First-principles data

PdSi (space group P213); PET-MAD-S 1.6 (machine-learned potential); volume 14.2 Å³/atom [lab value: PdSi (Pnma): volume 14.65 Å³/atom (diffraction)]